DFT results

formula	symmetry	system	theory	remark	theoretical band-gap energy [eV]	lab value
vacancy-ordered double perovskite Cs2TeCl6	Fm-3m	+1% biaxial strain in the (001) plane	HSE06@PBE	-	3.43	unstrained Cs2TeCl6 (Fm-3m): optical gap 2.51 eV (powder, optical absorption edge)
Cd3Al2SnO8	Cm	-	HSE03	-	2.19	-
CaB6 (calcium boride)	Pm-3m, #221	+2.4% equibiaxial strain in (110), other strain components zero	PBE+D4	-	0.00	unstrained CaB6 (Pm-3m): band gap 1.0 eV
InAgClBr	Amm2, #38	-	DFT (LDA)	-	0.93	-
KMgP (potassium magnesium phosphide)	P4/nmm, #129	-	hybrid DFT (HSE06)	-	2.64	-
WMoSe2Te2	P-6m2	-	DFT (LDA)	-	0.63	-
CuCr2O4 (copper chromium oxide)	Fd-3m, #227	(111) biaxial strain, ε = +1.5%	DFT-PBE	-	0.00	-
Ga2PAs	Cm, #8	keeping the In2PAs lattice	DFT (r2SCAN)	-	0.00	unstrained Ga2PAs (alloy, F-43m): band gap 2.0 eV (300 K)
BiSbS3	-	2D form, uniaxially strained in-plane by -0.75%, normal to a shortest lattice vector	DFT (LDA)	-	0.77	-
ScCu2GaO4	P-3m1	-	PBE+U	-	1.11	-
Cd3ZnS4 (cadmium zinc sulfide)	Pm, #6	+1% equibiaxial strain in (001), other strain components zero	HSE06@PBE	-	2.15	-
SSeI4	Cmmm, #65	under 0.5 GPa	PBE0@PBE	-	2.00	-
CdZnO2 (cadmium zinc oxide)	Cm, #8	uniaxially strained by +0.5% along [010]	DFT-PBE	doubtful: the gap is so narrow that the bands may be crossed or inverted	0.03	-
B2AlP2N	P3m1, #156	-	revPBE	-	0.00	-
CdNiSeTe	Cm	-	DFT-PBEsol	-	0.00	-
SnSiO4	F-43m, #216	-	HSE06@PBE	-	4.89	-